[HISS] rhombohedral Lu6NbO12 (lutetium niobium oxide) in No. 148: volume = 12.7 Å³/atom
[PBEsol+D3(BJ)] Sr3SSe2 in Immm: volume = 27.8 Å³/atom
[DFT (r2SCAN)] orthorhombic CdBe2S2Se in No. 44, -0.8% uniaxial strain along [100]: volume = 18.2 Å³/atom
[DFT-PBEsol] hexagonal LiSrAs (lithium strontium arsenide) in No. 194: volume = 23.1 Å³/atom; vs lab value: LiSrAs (Pnma): volume 23.13 Å³/atom (295 K, diffraction)
[MS0] tetragonal CoAl (cobalt aluminide) in No. 123: volume = 11.2 Å³/atom
[r2SCAN+D3(BJ)-ATM] cubic SrHfF6 (strontium hafnium fluoride) in No. 225, started as Fm-3m: volume = 21.5 Å³/atom; vs lab value: SrHfF6 (P21/c): volume 15.94 Å³/atom (293 K, diffraction)
[rMS-RPBEl] trigonal HfTa4NbC6 (hafnium tantalum niobium carbide) in No. 156: volume = 11.3 Å³/atom
[hybrid DFT (HSE06)] tetragonal Rb3AuI2 (rubidium gold iodide) in No. 139: volume = 49.9 Å³/atom